First-principles data

Mo3ReS8 [Pmm2] by PBE+D3(BJ) -> unit-cell edge length a 3.133 Å, unit-cell edge length b 12.07 Å, unit-cell edge length c 5.453 Å
rhombohedral ordered HgS₀.₅Te₀.₅ [R3m], Te-site Se, 1 out of 7 by PBEsol -> unit-cell edge length a 4.364 Å, unit-cell edge length c 21.48 Å, average of the 4 shortest interatomic distances from the doping site 2.655 Å, volume change per atom -1.391 %
rhombohedral ZrSiC₂ [R3m], Si-site Ga, 1 out of 7 by r2SCAN -> unit-cell edge length a 3.335 Å, unit-cell edge length c 16.84 Å, average of the 4 shortest interatomic distances from the doping site 2.152 Å, volume change per atom 1.229 %
hexagonal TaMoSe₄ [P6̄m2], Se-site Bi (next to 3 Mo), 1 out of 16 by PBE+D3(BJ) -> unit-cell edge length a 3.363 Å, unit-cell edge length c 12.68 Å, average of the 3 shortest interatomic distances from the doping site 2.869 Å, volume change per atom 0.936 %
tetragonal NbWMo₂Ru₂Al₂ [P4̄m2], Al-site Zn (site 1 of 2), 25% Zn doping by PBEsol -> unit-cell edge length a 4.372 Å, unit-cell edge length c 6.180 Å, average of the 8 shortest interatomic distances from the doping site 2.674 Å, volume change per atom -0.231 %
tetragonal Li₂ClF [P4/mmm] by r2SCAN -> unit-cell edge length a 3.343 Å, unit-cell edge length c 4.600 Å, volumetric mass density 2.206 g/cm³, nearest-neighbor distance averaged over all atoms 2.300 Å, separation of the closest pair of atoms 2.300 Å
Sn4Ge3 [C2/m] by PBE -> unit-cell edge length a 13.47 Å, unit-cell edge length b 4.367 Å, unit-cell edge length c 6.740 Å, volumetric mass density 6.455 g/cm³, nearest-neighbor distance averaged over all atoms 2.920 Å, β (conventional cell) 116.0 °
C15 HfZn₂ by r2SCAN -> unit-cell edge length a 7.278 Å [experimental value: a = 7.32 Å (diffraction)]
monoclinic ordered Zr₀.₅Ti₀.₅SiO₄ [Pm], O-site N (site 5 of 6), 12.5% N doping by PBEsol -> unit-cell edge length a 5.357 Å, unit-cell edge length b 5.793 Å, unit-cell edge length c 7.670 Å, average of the 2 shortest interatomic distances from the doping site 1.706 Å, volume change per atom 5.286 %
cubic perovskite rubidium magnesium fluoride [Pm3̄m], Rb-site Sr, 25% Sr doping by r2SCAN -> unit-cell edge length a 4.108 Å, average of the 12 shortest interatomic distances from the doping site 2.790 Å, volume change per atom 3.572 %
sulvanite-type copper tantalum sulfide [P4̄3m] by PBEsol -> unit-cell edge length a 5.424 Å, volumetric mass density 5.200 g/cm³, nearest-neighbor distance averaged over all atoms 2.316 Å, avg. distance from S to its 4 NNs 2.327 Å [experimental value: a = 5.514 Å (powder)]
zinc selenide (ZnSe) by PBEsol -> unit-cell edge length a 5.631 Å, volumetric mass density 5.370 g/cm³, nearest-neighbor distance averaged over all atoms 2.438 Å, avg. distance from Se to its 4 NNs 2.438 Å [experimental value: a = 5.66 Å (cF8), density 5.26 g/cm³ (300 K)]
hexagonal titanium monoxide (TiO) [P6̄2m], Ti-site Pb (6-fold site), 5.56% Pb doping by PBEsol -> unit-cell edge length a 4.998 Å, unit-cell edge length c 2.927 Å, average of the 6 shortest interatomic distances from the doping site 2.370 Å, volume change per atom 4.875 %
tetragonal Ba₂Mg [I4/mcm] by PBEsol -> unit-cell edge length a 8.897 Å, unit-cell edge length c 7.182 Å
NiAs-type chromium monotelluride by PBEsol -> unit-cell edge length a 4.032 Å, unit-cell edge length c 5.926 Å, volumetric mass density 7.149 g/cm³, nearest-neighbor distance averaged over all atoms 2.759 Å, separation of the closest pair of atoms 2.759 Å [experimental value: a = 3.981, c = 6.211 Å (NiAs type)]
rhombohedral PbSn [R3̄m] by PBEsol -> unit-cell edge length a 3.408 Å, unit-cell edge length c 16.74 Å
cubic ordered GaSb₀.₇₅P₀.₂₅ [P4̄3m], Ga-site Pb, 1 out of 16 by r2SCAN -> unit-cell edge length a 6.015 Å, average of the 4 shortest interatomic distances from the doping site 2.860 Å, volume change per atom 2.669 %
tetragonal ordered Sr₀.₅Ca₀.₅F₂ [P4/mmm] by PBE -> unit-cell edge length a 4.014 Å, unit-cell edge length c 5.710 Å, volumetric mass density 3.678 g/cm³, nearest-neighbor distance averaged over all atoms 2.438 Å, avg. distance from Ca to its 8 NNs 2.425 Å
GeSi2C2Sn [P3m1], P substituting for Si (next to 4 C), 1 in 8 by PBEsol -> unit-cell edge length a 3.513 Å, unit-cell edge length c 8.676 Å, average of the 4 shortest interatomic distances from the doping site 2.151 Å, volume change per atom 1.857 %
hexagonal VNbS₄ [P6̄m2], vanadium-site Ti, 1 out of 4 by PBE+D3(BJ) -> unit-cell edge length a 3.251 Å, unit-cell edge length c 11.70 Å, average of the 6 shortest interatomic distances from the doping site 2.418 Å, volume change per atom 1.325 %
triclinic InGa₃AlBP₆ [P1] by r2SCAN -> unit-cell edge length a 5.406 Å, unit-cell edge length b 6.534 Å, unit-cell edge length c 7.593 Å
hexagonal Hf₂Ti₂AlN₃ [P6₃/mmc], N-site As (next to 6 Hf), 16.7% As doping by r2SCAN -> unit-cell edge length a 3.155 Å, unit-cell edge length c 24.87 Å, average of the 6 shortest interatomic distances from the doping site 2.687 Å, volume change per atom 7.385 %
chalcopyrite In₀.₅Ga₀.₅P, Ga-site Sn, 1 out of 8 by PBEsol -> unit-cell edge length a 5.726 Å, unit-cell edge length c 11.26 Å, average of the 4 shortest interatomic distances from the doping site 2.540 Å, volume change per atom 2.262 %
tetragonal ThGeSe [I4/mmm], Ge-site Bi, 1 out of 10 by r2SCAN -> unit-cell edge length a 4.092 Å, unit-cell edge length c 17.62 Å, average of the 8 shortest interatomic distances from the doping site 3.112 Å, volume change per atom 1.408 %
tetragonal PtCuAl₄ [I422], Al-site Sn, 1 out of 16 by PBE -> unit-cell edge length a 6.175 Å, unit-cell edge length c 5.035 Å, average of the 15 shortest interatomic distances from the doping site 3.078 Å, volume change per atom 2.132 %
hexagonal Ta₂Hf₂CN₃ [P6̄m2], Hf-site Mo, 1 out of 8 by r2SCAN -> unit-cell edge length a 3.137 Å, unit-cell edge length c 10.64 Å, average of the 6 shortest interatomic distances from the doping site 2.302 Å, volume change per atom -0.663 %
rhombohedral gallium(II) sulfide (GaS) [R3̄m] by PBE+D3(BJ) -> unit-cell edge length a 3.598 Å, unit-cell edge length c 22.98 Å, volumetric mass density 3.936 g/cm³, nearest-neighbor distance averaged over all atoms 2.344 Å, mean interlayer spacing ⟨d⟩ 7.659 Å [experimental value: a = 3.605, c = 23.45 Å (3-layer polytype, powder X-ray diffraction); GaS (hexagonal (lamellar), P63/mmc): density 3.86 g/cm³]
hexagonal WTaS₂Se₂ [P6̄m2] by PBE+D3(BJ) -> unit-cell edge length a 3.290 Å, unit-cell edge length c 12.33 Å
InAl3O6 [R3] by PBEsol -> unit-cell edge length a 4.963 Å, unit-cell edge length c 13.32 Å
cubic Rb₂SbCl₆ [Fm3̄m] by PBEsol -> unit-cell edge length a 10.11 Å [experimental value: a = 10.18 Å (K2PtCl6 type)]
Pt4GeSi3 [Pm], Zn substituting for Si (site 1 of 3), 8.33% Zn by PBE -> unit-cell edge length a 5.713 Å, unit-cell edge length b 3.628 Å, unit-cell edge length c 6.076 Å, average of the 8 shortest interatomic distances from the doping site 2.717 Å, volume change per atom -0.097 %
tetragonal MnCoPt₃Ni₃ [P4mm] by PBEsol -> unit-cell edge length a 3.728 Å, unit-cell edge length c 7.243 Å